First-principles data

DFT-r2SCAN gives NaMgPb in P-62m an average volume per atom of 26.0 Å^3/atom.

HSE06 with spin-orbit coupling gives PtLuAs in F4̄3m a bandgap calculated using HSE06 with SOC of 0.25 eV, a signed inversion gap at the HSE06 level (positive if normal, negative if inverted) of -1.22 eV and a topological gap (HSE06) of 0.25 eV.

DFT-HSE06 gives ZrHfSe₂S₄ in Pm a theoretical direct gap E_g^dir of 1.42 eV.

G0W0 with spin-orbit coupling gives AgCsO₂ in Cmcm a theoretical energy gap of 3.38 eV.

DFT-r2SCAN gives SrZnS₄C₄N₄ in C2 a high-frequency dielectric constant of 3.04, a lowest Γ-point optical vibrational wavenumber of 40 1/cm and a highest zone-centre phonon wavenumber with the longitudinal-optical (LO) correction of 2210 1/cm.

r2SCAN+rVV10 predicts that Sr₃RuC₄N₄ in P1 has a magnetic moment per atom of 0.00 μ_B/atom.

DFT-r2SCAN predicts that Al2VO4(PO4) in Amm2 has a high-frequency dielectric constant of 3.36, a lowest Γ-point optical vibrational wavenumber of 206 1/cm and a highest zone-centre phonon wavenumber with the longitudinal-optical (LO) correction of 1189 1/cm.

rev-vdW-DF2 predicts that Hg₂P₂Se₆ in P1̄ has a magnetic moment per atom of 0.00 μ_B/atom.

DFT-HSE06 predicts that Cs5KAs2 in P4/mmm has a theoretical energy gap of 0.88 eV.

r2SCAN+rVV10 predicts that Mg₄BaSi₂ in Cmmm has a magnetic moment per atom of 0.00 μ_B/atom.

DFT-PBEsol gives Al₄Sr in I4/mmm (compare: elements) a volume V from the PBE functional revised for solids (PBEsol) of 21.78 Å^3/atom and an energy of formation ΔE_f (GGA-PBEsol) of -0.215 eV/atom.

rev-vdW-DF2 predicts that Tl₂IBr in Pmma has a mass density of 6.99 g/cc.

DFT-r2SCAN predicts that La2HgO2Se2 in P42/nmc has a formation enthalpy of -2.51 eV/atom.

Experimentally, Ca3SiO (Pnma) has a volume of 20.98 Å³/atom (diffraction). DFT-HSE06 predicts that Ca₃SiO in C222₁ has an average volume per atom of 21.0 Å^3/atom.

r2SCAN+rVV10 predicts that Th₂Se₄SCl in Pmm2 has a formation enthalpy of -1.71 eV/atom.

DFT-r2SCAN predicts that PtV₇ in Pm3̄ has a r2SCAN resistivity of a square wire of width 8 nm at 300 K of 66.4 micro-ohm cm.

DFT-r2SCAN gives Rh₄HfCaSi₄ in P4/mmm a magnetic moment per atom of 0.00 μ_B/atom.

DFT-r2SCAN predicts that Ca2HfZrN4 in R-3m has a high-frequency dielectric constant of 8.35, a lowest Γ-point optical vibrational wavenumber of 72 1/cm, a highest zone-centre phonon wavenumber with the longitudinal-optical (LO) correction of 642 1/cm, a lowest polar phonon frequency of 72 1/cm and a static birefringence of 4.22.

DFT-r2SCAN gives KY(TeO3)2 in P21/c a formation enthalpy of -2.02 eV/atom.

r2SCAN+rVV10 gives YBC in Cmcm a mass density of 4.79 g/cc, an E_coh of 6.69 eV/atom and an electronic density of states at the Fermi level N(E_F) of 0.184 per eV per atom.

rev-vdW-DF2 predicts that BaI₂F in P4/nmm has a magnetic moment per atom of 0.00 μ_B/atom.

DFT-PBE gives Sn₅Ni₃K in P6/mmm a magnetic moment per atom of 0.00 μ_B/atom.

DFT-r2SCAN gives HgSrSbH in P4/nmm a theoretical energy gap of 0.00 eV.

DFT-r2SCAN predicts that SnCaCs₂O₄ in P2₁/m has an average volume per atom of 21.4 Å^3/atom.